Simulation summary

Q: What does r2SCAN+rVV10 give for CoRh2Te6 [C2/m]?
A: The absorptive part ε2 of the interband dielectric function averaged from 800 to 2500 nm is 24.

Q: What does r2SCAN give for Ti [P63/mmc]?
A: The cell volume per atom is 17.4 Å³/atom.
As measured, Ti (Im-3m) has a volume of 17.68 Å³/atom (298 K, diffraction).

Task: estimate the r2SCAN result for CaO3 [Aea2].
Answer: stiffness matrix element C44 26.5 GPa, stiffness matrix element C55 37.4 GPa and stiffness matrix element C66 46.9 GPa

Q: What does r2SCAN+rVV10 give for C7H7N3OS [P-1]?
A: The E_f is -0.12 eV per atom.

Q: What does r2SCAN give for Ba3Ga3TaSi2O14 [P321]?
A: The energy offset between the first and second valence bands is 0.04 eV.

Task: estimate the r2SCAN result for AgLaNiSn2 [P4/nmm].
Answer: ε″ (interband, 0.5 eV) 41, ε″ (interband, 0.75 eV) 30, ε″ (interband, 1 eV) 23, ε″ (interband, 1.25 eV) 16, ε″ (interband, 1.5 eV) 16 and ε″ (interband, 2 eV) 15

Task: estimate the r2SCAN result for Ir8MnRh2 [C2/m].
Answer: E_f -0.09 eV per atom

Task: estimate the r2SCAN result for Ir2Al5 [P63/mmc].
Answer: bare conduction-electron plasma energy Ep 2.13 eV, lowest bare plasma energy over all polarisations 1.68 eV, lowest volume plasmon energy Ep 19.88 eV, fraction of incident sunlight absorbed by an opaque specimen 51 %, light transmittance τv of a 10 nm layer 25 % and width of the hyperbolic region 0.00 eV

Q: What does r2SCAN give for Cu6Y2Zn [P-3m1]?
A: The ρ × λ (worst axis) is 13.1 ×10⁻¹⁶ Ω m².

Task: estimate the r2SCAN+rVV10 result for RbTlAgBr6 [C2].
Answer: electron effective mass along b 2.4 mₑ, conduction-band effective mass at 2° from the normal to the (001) plane 8.8 mₑ and me* at 2° from a 24 mₑ

Task: estimate the r2SCAN result for monoclinic BaCO3 [P21/m].
Answer: E_f -2.44 eV per atom
Experiment gives BaCO3 (witherite, Pnma) a formation enthalpy of -1219 kJ/mol (298 K).

Q: What does r2SCAN give for GaLaPt2Sc [I-4m2]?
A: The small-sphere absorption in water over the 400–700 nm range is 19 μm²/μm³ and the small-sphere absorption in water over the 700–1350 nm range is 6.5 μm²/μm³.

Q: What does r2SCAN give for IrMnSi2Y [I-4m2]?
A: The shortest Si–Si distance is 2.40 Å, the nearest-neighbour Ir–Si distance is 2.42 Å, the nearest-neighbour Mn–Si distance is 2.42 Å and the nearest-neighbour Y–Si distance is 3.05 Å.

Q: What does r2SCAN give for CoLiMn5P4 [Amm2]?
A: The saturation magnetization is 1.02 T and the spin polarization P at the Fermi energy is -8 %.

Task: estimate the r2SCAN+rVV10 result for CsZr6CI14 [Cmce].
Answer: VBM offset between the two spin channels 0.92 eV and opposite-spin CBM relative to the overall CBM 0.40 eV

Task: estimate the r2SCAN+rVV10 result for GeIrSr [P4/nmm].
Answer: 5d-projected electron count per Ir site in the occupied bands 8.2, occupied Ir 5d band center relative to the Fermi level -3.04 eV, 4s-projected electron count per Ge site in the occupied bands 1.6, occupied Ge 4s band center relative to the Fermi level -8.98 eV, 4p-projected electron count per Ge site in the occupied bands 3.2 and occupied Ge 4p band center relative to the Fermi level -3.42 eV

Task: estimate the r2SCAN result for Ga10GeO20Pb3 [C2/m].
Answer: principal component of the electric field gradient at the germanium site 2.05 ×10²¹ V/m², asymmetry parameter of the electric field gradient at Ge 0.67, Ge quadrupolar coupling magnitude 9.74 MHz and highest ν_NQR(Ge) 1.56 MHz

Task: estimate the r2SCAN result for Ag5Sc6Zn [Immm].
Answer: Sc 3d projected DOS at the Fermi level (states/eV per Sc atom) 0.89, Ag 4d projected DOS at the Fermi level (states/eV per Ag atom) 0.063 and Zn 3d projected DOS at the Fermi level (states/eV per Zn atom) 0.012

Q: What does r2SCAN+rVV10 give for Br8K2Mg3 [C2/m]?
A: The average Bader volume of K is 21.6 Å3, the average Bader volume of Mg is 6.0 Å3 and the average Bader volume of Br is 39.8 Å3.

Q: What does r2SCAN give for BaIrMg2 [Cmcm]?
A: The cell volume per atom is 26.1 Å³/atom.

Q: What does r2SCAN give for Sc5O5N [C2/m]?
A: The stiffness matrix element C46 is -0.5 GPa.

Task: estimate the r2SCAN result for WNiP2 [P63/mmc].
Answer: ε″ (interband, 3 eV) 17 and ε″ (interband, 5 eV) 12

Q: What does r2SCAN+U give for MnV3Sb2(PO4)6 [P1]?
A: The average net Bader charge per Mn atom is 1.61 e, the average net Bader charge per V atom is 2.17 e, the average net Bader charge per Sb atom is 2.10 e, the average net Bader charge per P atom is 3.89 e and the average net Bader charge per O atom is -1.48 e.

Task: estimate the r2SCAN+rVV10 shifted to the HSE06 gap result for BiSe3Si [R-3].
Answer: long-wavelength limit of the optical refractive index n∞ 3.22, electronic dielectric constant 10.4, real part of the complex refractive index at 589 nm 3.96, Δn (long-wavelength limit) 0.204, birefringence at 589 nm 0.408 and energy at which direct absorption first reaches 1 per micrometre 1.81 eV

Q: What does r2SCAN give for AuMn3Pt12 [P4/mmm]?
A: The 3d-projected electron count per Mn site in the occupied bands is 5.5, the occupied Mn 3d band center relative to the Fermi level is -2.90 eV, the 5d-projected electron count per Pt site in the occupied bands is 9.0, the occupied Pt 5d band center relative to the Fermi level is -3.38 eV, the 5d-projected electron count per Au site in the occupied bands is 9.6 and the occupied Au 5d band center relative to the Fermi level is -4.51 eV.

Task: estimate the r2SCAN+rVV10 result for C9H10Br3NO [P-1].
Answer: stiffness matrix element C45 0.7 GPa, stiffness matrix element C46 0.1 GPa and stiffness matrix element C56 -2.0 GPa

Task: estimate the r2SCAN result for Ag3Al2Sc [P63/mmc].
Answer: nearest-neighbour Ag–Al distance 2.61 Å, shortest Ag–Ag distance 2.97 Å and nearest-neighbour Sc–Ag distance 2.97 Å

Task: estimate the r2SCAN+rVV10 result for Cl6NpSc [C2/m].
Answer: electron effective mass m* 1.90 mₑ

Task: estimate the r2SCAN+U result for CrLi2O14P4V [P1].
Answer: saturation magnetization 0.23 T

Task: estimate the r2SCAN result for Ca2Cu4Ni3 [Fmmm].
Answer: ε″ (interband, 3 eV) 8.3 and ε″ (interband, 5 eV) 6.9

Q: What does r2SCAN give for Al2As2Cs2O7 [Imm2]?
A: The Pugh ratio (K/G) is 2.59, the longitudinal wave speed cL is 4.45 km/s, the vt is 2.25 km/s, the average speed of sound is 2.52 km/s, the Debye temperature is 282 K and the amorphous limit of the lattice thermal conductivity is 0.70 W/(m K).

Task: estimate the r2SCAN result for Ga3Mg3PtSi2 [P-62m].
Answer: ε″ (interband, 0.5 eV) 2.6, ε″ (interband, 0.75 eV) 11, ε″ (interband, 1 eV) 23, ε″ (interband, 1.25 eV) 28, ε″ (interband, 1.5 eV) 27 and ε″ (interband, 2 eV) 37